Q: What does RPBE give for orthorhombic MnHfB4 (Pbam) (compare: mixture)?
A: The volume calculated with the RPBE functional is 8.91 Å3/atom, the ΔE_f (RPBE) is -0.662 eV atom⁻¹ and the highest RPBE on-site magnetic moment is 0.73 Bohr magnetons.

Task: estimate the RPBE result for hexagonal CoNbB (P-62m) (compare: mixture).
Answer: volume calculated with the RPBE functional 11.25 Å3/atom, ΔE_f (RPBE) -0.547 eV atom⁻¹ and highest RPBE on-site magnetic moment 0.89 Bohr magnetons

Task: estimate the RPBE result for α-dicobalt silicide (compare: mixture).
Answer: volume calculated with the RPBE functional 10.89 Å3/atom, ΔE_f (RPBE) -0.396 eV atom⁻¹ and highest RPBE on-site magnetic moment 0.61 Bohr magnetons
When it is measured, the volume is 10.89 Å³/atom (diffraction) and the formation enthalpy is -115.4 kJ/mol.

Task: estimate the RPBE result for rhombohedral RhN3O6 (R3) (compare: elements).
Answer: volume calculated with the RPBE functional 12.84 Å3/atom and ΔE_f (RPBE) -0.197 eV atom⁻¹

Q: What does RPBE give for orthorhombic Ir2CaO5 (Pnnm) (compare: mixture)?
A: The volume calculated with the RPBE functional is 12.00 Å3/atom, the ΔE_f (RPBE) is -1.143 eV atom⁻¹ and the highest RPBE on-site magnetic moment is 0.00 Bohr magnetons.

Task: estimate the RPBE result for rhombohedral scandium sesquisulfide (R-3) (compare: structure).
Answer: volume calculated with the RPBE functional 22.69 Å3/atom and ΔE_f (RPBE) -1.840 eV atom⁻¹
Measurements on Sc2S3 (Fddd) find a formation enthalpy of -1171.5 kJ/mol (298 K).

Task: estimate the RPBE result for tetragonal Al2Ga2AuCu (P4mm) (compare: mixture).
Answer: volume calculated with the RPBE functional 18.22 Å3/atom and ΔE_f (RPBE) -0.220 eV atom⁻¹

Q: What does RPBE give for Ni2Be3B (P63/mmc) (compare: mixture)?
A: The volume calculated with the RPBE functional is 8.14 Å3/atom and the ΔE_f (RPBE) is -0.286 eV atom⁻¹.

Task: estimate the RPBE result for orthorhombic NiTi2B2 (Cmmm) (compare: mixture).
Answer: volume calculated with the RPBE functional 10.83 Å3/atom, ΔE_f (RPBE) -0.759 eV atom⁻¹ and highest RPBE on-site magnetic moment 0.00 Bohr magnetons

Q: What does RPBE give for hexagonal Os5Re2MoC2 (P-6m2) (compare: mixture)?
A: The volume calculated with the RPBE functional is 12.87 Å3/atom and the ΔE_f (RPBE) is 0.000 eV atom⁻¹.

Q: What does RPBE give for tetragonal LuLiO2 (I41/amd) (compare: structure)?
A: The volume calculated with the RPBE functional is 12.60 Å3/atom and the ΔE_f (RPBE) is -2.760 eV atom⁻¹.